ZnTe (Cmcm) by PBEsol => volume per atom 22.9 Å³ per atom [experiment: ZnTe (F-43m): volume = 28.22 Å³/atom (diffraction)]
Co3Cr4O6F6 (I-43m) by r2SCAN => magnetic moment 1.10 μB per atom
LiCH3O3 (Pna21), pressure: 2 GPa by HSE06@PBE => calculated lowest direct band-gap energy E_dir 7.258 eV
CaC2-II (C2/c) by r2SCAN => volume per atom 16.2 Å³ per atom [experiment: CaC2 (P-1): volume = 16.32 Å³/atom (diffraction)]
CdZnS2 (P3m1) by PBEsol => volume per atom 21.9 Å³ per atom
Li4CrNi3O8 (R-3m) by r2SCAN => magnetic moment 0.38 μB per atom
Ge2SbGaTe5 (P3m1), -1% (0001) biaxial strain by vdW-DF-C09 => density of states N(E) averaged over approximately EF ± 0.2 eV 0.289 states/eV per atom, ΔE vs. the undeformed cell 1.457 meV/atom, average in-plane stress (tensile positive) -0.655 GPa
HfPtS4 (P2/m), -1% (100) biaxial strain by optB86b-vdW => volume per atom 20.1 Å³ per atom
SnC2O6 (C222) by r2SCAN (remark: doubtful: it includes the strain energy of another functional's geometry) => formation energy from the elements -1.05 eV per atom
SrZrN2 (R-3m) by MACE-MPA-0 (machine-learned potential) => volume per atom 14.7 Å³ per atom
HfSiC2 (R3m) by MACE-MPA-0 (machine-learned potential) => volume per atom 13.5 Å³ per atom
InPS4 (I-4), +3% uniaxial deformation along [100], cell otherwise fixed by GLLB-SC => electron band mass 0.51 m_0